AlNi₂As [Pmc2₁], (010) facet, 17.0 Å film by optB88-vdW -> calculated bandgap energy 0.0 eV
HfZrSiGeO8 [P2] by r²SCAN -> calculated bandgap energy 4.1 eV
BiSI [Pnma], (010) facet, 4.2 Å film by HSE06@PBE -> calculated bandgap energy 2.6 eV; vs experiment: bulk BiSI (Pnma): band gap 1.59 eV
SnSiO4 [P-421m], (100) surface, 8.9 Å film by GLLB-SC -> calculated bandgap energy 4.5 eV
GaInS₃ [Cc], (010) facet, 10.0 Å film by HSE06@PBE -> calculated bandgap energy 1.5 eV; vs experiment: bulk GaInS3 (P61): band gap 2.73 eV (imaging spectroscopic ellipsometry)
SnGeSeTe [Pm], sheet, 2 layers by PBE0@PBE -> calculated bandgap energy 1.1 eV
rutile HfO2 [P42/mnm], (001) surface, 8.0 Å film by PBE0@PBE -> calculated bandgap energy 5.5 eV; vs experiment: bulk HfO2 (monoclinic, P21/c): band gap 5.7 eV
CuPt-ordered GaAlAs2 [R3m], (11-20) surface, 6.0 Å film by r²SCAN -> calculated bandgap energy 0.5 eV
HfGe₂Si₃N₈ [Pm] by optB88-vdW -> calculated bandgap energy 2.7 eV
HgNi₂Si, slab cut parallel to the (110) plane, about 8 Å thick (on the ordered crystal's own axes) by PBE -> calculated bandgap energy 0.0 eV
ordered Ga₀.₂Al₀.₈P [I4̄], (100) facet, 4.3 Å film by PBE -> calculated bandgap energy 0.7 eV
baddeleyite-type TaNO by AM05 -> calculated bandgap energy 1.8 eV; vs experiment: band gap 2.5 eV (approximate value)
V₂AgLiCs₄O₈ [Cm] by PBE0 -> calculated bandgap energy 5.4 eV
InGa3Al2As6 [Cm] by WC -> calculated bandgap energy 0.6 eV
GaInO₃, slab cut parallel to the (100) plane, about 13 Å thick (on the ordered crystal's own axes), with Gd for the outermost In by PBEsol -> calculated bandgap energy 1.6 eV
SnS2 [Fd-3m], (001) surface, 5.2 Å film by PBEsol -> calculated bandgap energy 1.3 eV; vs experiment: SnS2 (P-3m1): band gap 2.2 eV (n-type)